Simulation summary

hexagonal silver chloride (AgCl) (P63mc) by PBEsol => cell volume per atom 25.4 Å³/atom [observed: AgCl (Fm-3m): volume 21.33 Å³/atom (diffraction)]